Crystal, Space group, Case, measured, Functional, Remark, Result
L12 TiPd3, Pm-3m, -, -, LDA+SOC, doubtful, D(E) averaged from about 0.2 eV below to about 0.2 eV above EF 0.315 states/eV per atom
white tin (tin), -, +4.5% (001) biaxial strain, -, DFT (PBE), -, D(E) averaged from about 0.2 eV below to about 0.2 eV above EF 0.562 states/eV per atom; Fermi velocity averaged over the Fermi surface 11.95 10⁵ m/s; E_strain 29.46 meV/atom; average in-plane stress (tensile positive) 3.323 GPa; direction-averaged Drude plasma frequency 8.883 eV; free-carrier plasma energy in the ab plane 9.185 eV
diamond-cubic Ge, Fd-3m, at 4 GPa, -, RPBE, -, D(E) averaged from about 0.2 eV below to about 0.2 eV above EF 0.011 states/eV per atom
RuIrAgCu, P3m1, -, -, revPBE, -, D(E) averaged from about 0.2 eV below to about 0.2 eV above EF 0.824 states/eV per atom; Fermi velocity averaged over the Fermi surface 4.438 10⁵ m/s
NaMgGe, P4/nmm, -, -, WC, doubtful, D(E) averaged from about 0.2 eV below to about 0.2 eV above EF 0.459 states/eV per atom
ZrTiN₂, P-6m2, keeping the ZrMoN₂ lattice, -, DFT-LDA, -, D(E) averaged from about 0.2 eV below to about 0.2 eV above EF 0.393 states/eV per atom; Fermi velocity averaged over the Fermi surface 4.008 10⁵ m/s
gallium(III) selenide, R-3c, -, -, DFT (PBE), doubtful, D(E) averaged from about 0.2 eV below to about 0.2 eV above EF 0.029 states/eV per atom
Ta₂TiC₃, Immm, -, -, r2SCAN meta-GGA, -, D(E) averaged from about 0.2 eV below to about 0.2 eV above EF 0.285 states/eV per atom
face-centered cubic technetium, -, -, "Tc (hcp, P63/mmc): shear modulus = 123 GPa (polycrystal, 298 K), Young's modulus = 322 GPa (polycrystal, 298 K)", r2SCAN meta-GGA, -, D(E) averaged from about 0.2 eV below to about 0.2 eV above EF 1.036 states/eV per atom; Fermi velocity averaged over the Fermi surface 7.123 10⁵ m/s; G_VRH 145.6 GPa; Hill-averaged Young's modulus 378.9 GPa; c11 459.9 GPa; c12 246.4 GPa
Cr3Si-type Ti₃Pt, -, -, -, DFT (PBEsol), -, D(E) averaged from about 0.2 eV below to about 0.2 eV above EF 1.230 states/eV per atom; G_VRH 64.59 GPa; Hill-averaged Young's modulus 172.3 GPa; c11 275.8 GPa; c12 120.8 GPa; c44 57.16 GPa
fcc lithium metal, -, -, Li (Im-3m): plasma energy = 6.4 eV (Drude fit to optical data), DFT (PBEsol), -, D(E) averaged from about 0.2 eV below to about 0.2 eV above EF 0.496 states/eV per atom; Fermi velocity averaged over the Fermi surface 7.966 10⁵ m/s; direction-averaged Drude plasma frequency 6.649 eV; mean ρ0 × λ over crystal directions 9.340 10⁻¹⁶ Ω m²
CsCl-type YZn, -, uniaxial [001] strain of +3%, -, r2SCAN meta-GGA, -, D(E) averaged from about 0.2 eV below to about 0.2 eV above EF 0.903 states/eV per atom; Fermi velocity averaged over the Fermi surface 3.690 10⁵ m/s; direction-averaged Drude plasma frequency 4.385 eV; free-carrier plasma energy in the ab plane 4.236 eV; intraband plasma energy for polarisation parallel to the c axis 4.669 eV; mean ρ0 × λ over crystal directions 12.02 10⁻¹⁶ Ω m²
PdPtGe, I-4m2, -, -, DFT (PBEsol), -, D(E) averaged from about 0.2 eV below to about 0.2 eV above EF 0.276 states/eV per atom; Fermi velocity averaged over the Fermi surface 9.794 10⁵ m/s; G_VRH 44.82 GPa; Hill-averaged Young's modulus 124.3 GPa; c11 226.3 GPa; c12 178.1 GPa
hexagonal close-packed strontium, -, -, -, RPBE, -, D(E) averaged from about 0.2 eV below to about 0.2 eV above EF 1.380 states/eV per atom; Fermi velocity averaged over the Fermi surface 2.555 10⁵ m/s
Pt₂Al₃, P-3m1, pressure: 10 GPa, -, DFT (PBE), -, D(E) averaged from about 0.2 eV below to about 0.2 eV above EF 0.173 states/eV per atom
Mo₃Cu, Pm-3m, -, -, r2SCAN meta-GGA, -, D(E) averaged from about 0.2 eV below to about 0.2 eV above EF 0.518 states/eV per atom; Fermi velocity averaged over the Fermi surface 6.883 10⁵ m/s
hcp Re, P63/mmc, +3% biaxial strain in the (10-10) plane, -, DFT (PBEsol), -, D(E) averaged from about 0.2 eV below to about 0.2 eV above EF 0.841 states/eV per atom; direction-averaged Drude plasma frequency 7.566 eV; mean ρ0 × λ over crystal directions 5.885 10⁻¹⁶ Ω m²; E_strain 54.09 meV/atom; average in-plane stress (tensile positive) 18.72 GPa
A15 V₃Co, -, keeping the V₃Ir lattice, -, r2SCAN meta-GGA, -, D(E) averaged from about 0.2 eV below to about 0.2 eV above EF 0.746 states/eV per atom; DOS spin polarization near EF 21.77 %; maximum site-projected spin moment 0.697 μ_B
LaNiC2, Amm2, -, -, r2SCAN meta-GGA, -, D(E) averaged from about 0.2 eV below to about 0.2 eV above EF 0.469 states/eV per atom; Fermi velocity averaged over the Fermi surface 3.099 10⁵ m/s; direction-averaged Drude plasma frequency 3.244 eV; mean ρ0 × λ over crystal directions 16.12 10⁻¹⁶ Ω m²
WTa₃, P4/mmm, keeping the WMo₃ lattice, -, r2SCAN meta-GGA, -, D(E) averaged from about 0.2 eV below to about 0.2 eV above EF 0.886 states/eV per atom; Fermi velocity averaged over the Fermi surface 6.632 10⁵ m/s; direction-averaged Drude plasma frequency 9.133 eV; free-carrier plasma energy in the ab plane 9.197 eV; intraband plasma energy for polarisation parallel to the c axis 9.003 eV; mean ρ0 × λ over crystal directions 4.677 10⁻¹⁶ Ω m²
AuGa2, Fm-3m, +1.2% uniaxial strain along [001], -, WC, -, D(E) averaged from about 0.2 eV below to about 0.2 eV above EF 0.308 states/eV per atom; Fermi velocity averaged over the Fermi surface 11.30 10⁵ m/s; E_strain 0.292 meV/atom; uniaxial tensile stress (negative in compression) 0.419 GPa
Ir₂N, Fm-3m, -, -, DFT (PBEsol), -, D(E) averaged from about 0.2 eV below to about 0.2 eV above EF 0.635 states/eV per atom; Fermi velocity averaged over the Fermi surface 5.615 10⁵ m/s; direction-averaged Drude plasma frequency 7.068 eV; mean ρ0 × λ over crystal directions 6.628 10⁻¹⁶ Ω m²
hexagonal rhenium diboride, -, pressure: 8 GPa, -, DFT (PBEsol), -, D(E) averaged from about 0.2 eV below to about 0.2 eV above EF 0.207 states/eV per atom; direction-averaged Drude plasma frequency 6.259 eV; free-carrier plasma energy in the ab plane 4.650 eV; intraband plasma energy for polarisation parallel to the c axis 8.618 eV; mean ρ0 × λ over crystal directions 10.56 10⁻¹⁶ Ω m²; in-plane ρλ product 16.89 10⁻¹⁶ Ω m²
Pd₂AuAgSn, P3m1, -, -, DFT (PBEsol), -, D(E) averaged from about 0.2 eV below to about 0.2 eV above EF 0.415 states/eV per atom; G_VRH 23.46 GPa; Hill-averaged Young's modulus 66.30 GPa; c11 162.5 GPa; c12 121.6 GPa; c13 91.08 GPa
AgAl, I4₁/amd, -, -, DFT (PBEsol), -, D(E) averaged from about 0.2 eV below to about 0.2 eV above EF 0.350 states/eV per atom; Fermi velocity averaged over the Fermi surface 10.05 10⁵ m/s; G_VRH 13.74 GPa; Hill-averaged Young's modulus 39.47 GPa; c11 134.8 GPa; c12 93.50 GPa
Ti₂NbCN₂, I4mm, keeping the Hf₂NbCN₂ lattice, -, DFT (PBEsol), -, D(E) averaged from about 0.2 eV below to about 0.2 eV above EF 0.381 states/eV per atom
Nb₂B, P-3m1, keeping the Nb₂C lattice, -, DFT (PBEsol), -, D(E) averaged from about 0.2 eV below to about 0.2 eV above EF 0.614 states/eV per atom; Fermi velocity averaged over the Fermi surface 4.164 10⁵ m/s; direction-averaged Drude plasma frequency 4.857 eV; free-carrier plasma energy in the ab plane 5.338 eV; intraband plasma energy for polarisation parallel to the c axis 3.711 eV; mean ρ0 × λ over crystal directions 9.767 10⁻¹⁶ Ω m²
rock-salt ZrN, Fm-3m, +2.4% biaxial strain in the (001) plane, "ZrN (Fm-3m): plasma energy = 7.66 eV (film, 295 K, Drude-Lorentz fit to published optical spectra), plasma energy = 8.08 eV (film, Drude-Lorentz fit to a published dielectric function), plasma energy = 7.35 eV (film, 295 K, Drude-Lorentz fit to published optical spectra)", DFT (PBEsol), -, D(E) averaged from about 0.2 eV below to about 0.2 eV above EF 0.335 states/eV per atom; Fermi velocity averaged over the Fermi surface 9.991 10⁵ m/s; direction-averaged Drude plasma frequency 8.635 eV; free-carrier plasma energy in the ab plane 8.511 eV; intraband plasma energy for polarisation parallel to the c axis 8.879 eV; mean ρ0 × λ over crystal directions 6.818 10⁻¹⁶ Ω m²
NiIr₃, P4/mmm, -, -, DFT (PBEsol), -, D(E) averaged from about 0.2 eV below to about 0.2 eV above EF 1.118 states/eV per atom; Fermi velocity averaged over the Fermi surface 4.070 10⁵ m/s; G_VRH 195.3 GPa; Hill-averaged Young's modulus 491.9 GPa; c11 637.1 GPa; c12 177.3 GPa
TaNbN2, P-6m2, on the lattice of TaNbC2, -, r2SCAN meta-GGA, doubtful, D(E) averaged from about 0.2 eV below to about 0.2 eV above EF 0.054 states/eV per atom
Hf2TaC3, P-3m1, -, -, DFT-LDA, -, D(E) averaged from about 0.2 eV below to about 0.2 eV above EF 0.231 states/eV per atom; G_VRH 221.2 GPa; Hill-averaged Young's modulus 531.7 GPa; c11 581.5 GPa; c12 142.6 GPa; c13 167.3 GPa
Nb₄Si₂CN, P-3m1, -, -, r2SCAN meta-GGA, -, D(E) averaged from about 0.2 eV below to about 0.2 eV above EF 0.364 states/eV per atom; G_VRH 101.3 GPa; Hill-averaged Young's modulus 263.1 GPa; c11 290.2 GPa; c12 158.5 GPa; c13 184.5 GPa